Simulation summary

SrZn2F6 in C2/m, ε_biax = -2.4% in the (001) plane by DD-r2SCANH → computed band gap 10.69 eV
Ni2PtFe in P4/mmm by PBEsol+SOC → magnetic moment per atom 1.17 μB/atom
Hg3SSe2 in Imm2, in the unit cell of Cd3SSe2 by HSE06 → computed band gap 0.00 eV
PtS in R3m by HISS → computed band gap 0.00 eV [measured: PtS (tetragonal, B17, P42/mmc): optical gap 0.8 eV (polycrystal)]
YSnN2 in R-3m by PET-OMat-S (machine-learned potential) → elastic modulus C44 46.56 GPa, Poisson's ratio (Hill) 0.305, isotropic aggregate VP 5.758 km/s, transverse sound velocity vt of the polycrystalline aggregate 3.048 km/s, Debye temperature from elastic constants 411.2 K
Zn2SnGeBi4 in I-4 by SevenNet-l3i5 (machine-learned potential) → elastic modulus C44 3.38 GPa, Poisson's ratio (Hill) 0.447, isotropic aggregate VP 2.433 km/s, transverse sound velocity vt of the polycrystalline aggregate 0.754 km/s, Debye temperature from elastic constants 78.46 K
α-quartz silica in P3221, ε_biax = +2% in the (0001) plane by r2SCAN → V/N 13.1 Å^3/atom [measured: unstrained SiO2 (P3221): volume 12.56 Å³/atom (diffraction)]
CdPbC4N4S4 in C2 by r2SCAN+SOC (remark: doubtful: it relaxed to a cell whose proportions differ from the given one's by over 8%) → V/N 20.2 Å^3/atom
BeCdGe2P4 in I-4 by PBEsol → bulk modulus B0 81 GPa
PbZn2CdSe2Te2 in Cm by PBEsol → ε(0) 27.3
Ge5Si3C6 in Cm by PET-MAD-S 1.6 (machine-learned potential) → Debye temperature from elastic constants 680.1 K
MgHgZnSe3 in P3m1 by MACE-MPA-0 (machine-learned potential) (remark: without LO-TO splitting) → maximum zone-center phonon frequency (no LO-TO splitting) 283 1/cm